According to PET-OMat-S+D3(BJ) (machine-learned potential), I$_{6}$NaTa (#12) has a formation energy of -0.92 eV per atom.
According to MACE-MPA-0 (machine-learned potential), Pt2P (P4/mmm) has a B$_{0}$ of 171 GPa.
Experiment gives unstrained PuRh3 (Pm-3m) a volume of 16.11 Å³/atom (diffraction). At the PET-OMat-S (machine-learned potential) level, PuRh$_{3}$ (#221) (biaxially strained by +3% in the (110) plane) shows an atomic volume of 17.0 Å^3/atom.
At the r²SCAN level, BC$_{2}$Sc$_{2}$Ta$_{2}$ (#1) shows a density of 8.226 g/cc, a mean NN distance of 2.191 Å, a lattice parameter a of 5.671 Å, a unit-cell edge length b of 6.500 Å, a c-axis lattice parameter of 6.511 Å and a mean distance between the tantalum site and the 4 closest atoms of 2.172 Å.